Calculated properties

Compound; Symmetry; Case; Method; Result; measured
orthorhombic MgCs2Ge3Se8; P212121; -; PBE; volume 35 Å³ per atom; volume = 30.95 Å³/atom (293 K, diffraction)
monoclinic TlAsSe2; P21/c; -; PBEsol; enthalpy of formation -0.2 eV/atom; -
tetragonal ZnEu2Ge2OS6; P-421m; -; vdW-DF-cx; enthalpy of formation -1.3 eV/atom; -
monoclinic Sn2P2Se6; P21/c; geometry: r2SCAN-rVV10; LC-ωPBE; calculated minimum direct band gap 6.05 eV; band gap = 1.73 eV (single crystal)
monoclinic SnCu2S3; -; -; r2SCAN; enthalpy of formation -0.4 eV/atom; formation enthalpy = -264 kJ/mol (from its formation enthalpy from sulphides)
weissbergite (TlSbS2); P-1; geometry: r2SCAN-rVV10; r²SCAN+rVV10 with independent particles and G0W0's gap, at long wavelengths; "optical index n 2.97; birefringence δ 0.457"; -
half-Heusler BiPdEr; -; -; r2SCAN; volume 24 Å³ per atom; -
rutile MgF2; -; -; PBEsol; "single-crystal elastic constant C33 195 GPa; single-crystal elastic constant C44 51.6 GPa; single-crystal elastic constant C66 94.0 GPa"; C33 = 204.9 GPa (single crystal, 300 K), C44 = 55.4 GPa (single crystal), C66 = 97.8 GPa (single crystal, 298 K, ultrasonic pulse)